crystal; symmetry; system; method; remark; ionization energy [eV]; experimental value
zinc-blende ZnSe; F-43m; (110) slab, 10.0 Å film; BLYP+D3(BJ); -; 5.5; ionisation energy = 6.82 eV ((110) face)
MoWS4; -; sheet; PBEsol; -; 5.9; -
tetragonal copper indium telluride; P-4m2; free-standing 2D crystal, 2 layers; PBE+D3(BJ); -; 4.4; -
monoclinic Al2Si2O7; C2/c; (001) slab, 4.4 Å film; r2SCAN; -; 6.5; -
cadmium telluride; -; slab model of the (10-10) surface, about 12 Å thick, with Se for the outermost Te; PBE; -; 5.5; -
rhombohedral ordered In0.5Ga0.5S0.5Se0.5; R3m; free-standing 2D crystal, 3 layers; PBE+D3(BJ); doubtful; 6.1; -
orthorhombic NaKTe; Pnma; (001) slab, 18.8 Å film; BLYP; -; 3.0; -
trigonal Al2GaAs3; P3m1; (11-20) slab, 8.0 Å film; LDA; -; 5.3; -
trigonal ordered Ga0.5Al0.5N; P3m1; (11-20) slab, 9.4 Å film; PBEsol; -; 5.9; -
CaCl2-type CaBr2; Pnnm; (001) surface, 6.5 Å film; optB86b-vdW; -; 6.3; -
α-tin monoxide; P4/nmm; free-standing 2D crystal, 2 layers; r2SCAN+D3(BJ); -; 4.7; SnO (P4/nmm): ionisation energy = 4.65 eV (film, p-type, measured in air, photoelectron spectroscopy in air)
monoclinic ordered Ga0.75Al0.25As; Cm; (010) slab, 8.1 Å film; PBE; -; 5.3; -
orthorhombic CsCNO; Pnma; (100) slab, 11.7 Å film; PBE+D4; -; 5.8; -
tetragonal SnHfO4; P-42_1m; (100) slab, 9.7 Å film; PBE; -; 7.8; -
Janus PtSSe; P3m1; free-standing 2D crystal, 1 layer; PBE; doubtful; 5.6; -
cubic cesium hexachlorogermanate; Fm-3m; (111) slab, 5.9 Å film; revPBE; -; 6.5; -
hexagonal ZrSiC2; P6_3mc; (11-20) slab, 5.0 Å film; HSE06@PBE; -; 4.1; -
calcium fluoride; -; slab model of the (111) surface, about 9 Å thick, with Cl for the outermost F; LDA; -; 9.1; -
tetragonal ordered Sn0.5Ge0.5O2; P-42_1m; (100) slab, 7.0 Å film; PBE0@PBE; -; 9.7; -
rhombohedral scandium aluminate; R3c; (11-20) slab, 10.1 Å film; PBE; -; 6.6; -
Sn3GeSe4; -; sheet; PBEsol; doubtful; 4.4; -
α-quartz-type beryllium fluoride; -; (0001) slab, 8.7 Å film; LDA; -; 10.0; -
In3GaAlSb5; R3m; (11-20) surface, 6.8 Å film; PBE; -; 4.7; -
tetragonal germanium dioxide; -; (110) slab, 9.4 Å film; revPBE+D3(BJ); -; 7.5; -